First-principles data

Crystal & Space group & Case & Method & Remark & Result & expt. \\
\hline
Ba2ZrTiO6 & P4/mmm, No. 123 & ε_biax = +1% in the (100) plane & DFT (PBE) & - & cell volume per atom 14 A^3/atom & - \\
ZrHfO4 & P-4m2, No. 115 & ε_biax = +2% in the (001) plane & HSE06@PBE & - & calculated band gap 5.9 eV & - \\
NbMoCo6 & P-6m2 & -2.25% uniaxial strain along [0001] & DFT (r2SCAN) & doubtful & net spin moment 0.4 μB/atom & - \\
LaRu3Si2 & P6/mmm, No. 191 & - & DFT (PBEsol) & - & cell volume per atom 16 A^3/atom & LaRu3Si2 (P63/m): volume = 16.55 Å³/atom (diffraction) \\
Sr2HfNbO6 & I4/m, No. 87 & - & SevenNet-l3i5 (machine-learned potential) & - & E_f -3.0 eV per atom & - \\
AgCuAl2 & P2/m, No. 10 & ε_biax = +2.4% in the (001) plane & PET-OMAD-S (machine-learned potential) & without LO-TO splitting & highest phonon wavenumber at q = 0 (without LO–TO splitting) 361 cm^-1 & - \\
ZrN & P63/mmc, No. 194 & - & MS2 & - & cell volume per atom 12 A^3/atom & ZrN (Fm-3m): volume = 11.99 Å³/atom (diffraction) \\
InGaPSb & R3m, No. 160 & - & DFT (PBE) & - & cell volume per atom 29 A^3/atom & - \\
WMoSe3Te & P3m1, No. 156 & ε_biax = -2.4% in the (0001) plane & DFT-LDA & - & me* 0.57 m₀ & - \\
Hg5SSe2Te2 & Imm2 & - & DFT (r2SCAN) & - & E_f -0.2 eV per atom & - \\
TiSiO4 & Ima2, No. 46 & - & MACE-MPA-0 (machine-learned potential) & - & E_f -3.0 eV per atom & - \\
CaMnBi2 & P4/nmm, No. 129 & +3% shear deformation between [110] and [001] & DFT (PBE) & not the ground state & average nearest-neighbor distance 3.051 angstrom; shortest Mn–neighbor distance in the first coordination shell 2.814 angstrom; longest Mn bond length in the first coordination shell 2.814 angstrom & - \\